BeCdNBr (space group P3m1), at p = 5 GPa by DFT-PBEsol -> a-axis length 3.575 angstrom, cell parameter along the c axis 6.110 angstrom, density 5.288 g cm⁻³, average nearest-neighbor distance ⟨dNN⟩ 1.884 angstrom, average nearest-neighbor distance at the 3-coordinate Br site 2.381 angstrom
InGaB2N4 (space group P3m1) by PET-OMAD-S (machine-learned potential) -> cell volume per atom 9 Å^3/atom
bct indium metal by DFT-PBE -> density 6.934 g cm⁻³, average nearest-neighbor distance ⟨dNN⟩ 3.361 angstrom [experiment: density = 7.31 g/cm³ (face-centred tetragonal, 293 K)]
hafnium zirconate (space group Pc), (001) biaxial strain, ε = -0.5% by DFT-PBE -> cell volume per atom 11 Å^3/atom
Ag2PdSn (space group P3m1) by SCAN -> calculated bandgap energy 0.0 eV
monoclinic zirconium(IV) oxide by PBE0@PBE -> calculated direct gap Eg,dir 6.346 eV [experiment: smallest direct gap = 5.3 eV (monoclinic, electron energy loss spectroscopy)]
ZrTiN2 (space group P3m1), +1% biaxial strain in the (0001) plane by PET-OMAD-S (machine-learned potential) -> strain energy per atom 2.509 meV/atom, average in-plane stress (tensile positive) 3.765 GPa
AlBNAs (space group P-6m2) by vdW-DF-cx -> mh* (harmonic average over directions) 0.188 m₀